Q: What does PBEsol give for MgY2Au (#123)?
A: The softest optical mode frequency at q = 0 (negative if unstable) is 75.44 1/cm, the ab-plane electron-phonon resistivity at 300 K is 50.69 μΩ-cm, the phonon contribution to the c-axis resistivity at 300 K is 67.96 μΩ-cm, the electron-phonon mass enhancement parameter λ is 0.577 and the electronic mean free path at T = 300 K is 3.060 nm.

Task: estimate the PBEsol result for Mg3SnSe4 (#65).
Answer: bulk modulus K 62 GPa

Task: estimate the LDA result for KAgGa2S4 (#121).
Answer: ΔH_f -0.72 eV atom⁻¹

Task: estimate the PBEsol result for AgBS2 (Cc) (at 4 GPa).
Answer: volume 17.0 Å3/atom

Q: What does r2SCAN give for Ag10PtAu (#69)?
A: The crystal density is 11.92 g/cm^3, the mean distance to the closest neighbouring atom is 2.856 Å, the mean interatomic distance between platinum and its 12 nearest neighbouring atoms is 2.881 Å and the mean interatomic distance between gold and its 12 nearest neighbouring atoms is 2.888 Å.

Task: estimate the vdW-DF-C09 result for NbInSn (#63).
Answer: average DOS within approximately ±0.2 eV of the Fermi level 0.386 states/eV per atom

Q: What does PBEsol+DMFT give for ordered Mg0.5Zn0.5RhGa (#164)?
A: The maximum dynamically screened moment of a d shell in the paramagnetic state is 0.027 μB, the maximum short-time (τ = 0) d-shell moment is 1.103 μB and the ratio of the quasiparticle effective mass to the band mass is 1.059.

Task: estimate the r²SCAN+SOC result for TaNbGe (#69).
Answer: ΔH_f -0.39 eV atom⁻¹

Task: estimate the GAM result for TaZrC (#157).
Answer: ΔH_f -0.14 eV atom⁻¹

Q: What does rev-vdW-DF2 give for AuBS2 (#122)?
A: The ΔH_f is -0.17 eV atom⁻¹.

Task: estimate the r2SCAN result for PdSe2 (Pbca) (-1% uniaxial strain along [100]).
Answer: volume 20.2 Å3/atom
Experimentally, unstrained PdSe2 (Pbca) has a volume of 21.20 Å³/atom (diffraction).

Task: estimate the TM result for Mn6N (#162).
Answer: ΔH_f -0.05 eV atom⁻¹

Q: What does PET-OMat-S (machine-learned potential) give for Y2PtCu (#38)?
A: The softest optical mode frequency at q = 0 (negative if unstable) is 94.68 1/cm.

Task: estimate the PBEsol result for V4Au2CN (#164).
Answer: volume 12.0 Å3/atom

Q: What does r2SCAN give for Bi2GeO5 (#36) ((100)-plane biaxial strain: +1.5%, cell clamped out of plane)?
A: The elastic strain energy is 2.682 meV/atom and the mean in-plane stress (negative in compression) is 1.836 GPa.

Q: What does HSE06 give for Y6WO12 (#148) (uniaxial strain ε = +2.4% along [0001])?
A: The softest optical mode frequency at q = 0 (negative if unstable) is 111.8 1/cm.

Task: estimate the PBEsol result for Ba2MgSbO6 (#225) (remark: without LO-TO splitting).
Answer: maximum zone-center phonon frequency (no LO-TO splitting) 682 1/cm

Task: estimate the LDA result for Ca2MgSe3 (P-3m1).
Answer: average electron effective mass 0.40 mₑ

Q: What does HSE06 give for InBi (indium bismuthide) (#129) ((001)-plane biaxial strain: +1.6%)?
A: The calculated band-gap energy is 0.00 eV.

Q: What does PET-OMAD-S (machine-learned potential) give for AuAg (#187) (remark: without LO-TO splitting)?
A: The maximum zone-center phonon frequency (no LO-TO splitting) is 143 1/cm.

Task: estimate the HSEsol result for RuPd5 (#189).
Answer: calculated band-gap energy 0.00 eV

Q: What does HSE06 give for Bi2O2Se (I4/mmm)?
A: The calculated minimum direct energy gap is 2.186 eV.

Task: estimate the PBEsol result for Ba2ZnAu (#156).
Answer: softest optical mode frequency at q = 0 (negative if unstable) 29.24 1/cm, ab-plane electron-phonon resistivity at 300 K 108.8 μΩ-cm, phonon contribution to the c-axis resistivity at 300 K 119.0 μΩ-cm, electron-phonon mass enhancement parameter λ 0.657 and electronic mean free path at T = 300 K 2.205 nm

Q: What does PBEsol give for InAu2Bi (#59)?
A: The volume is 23.5 Å3/atom.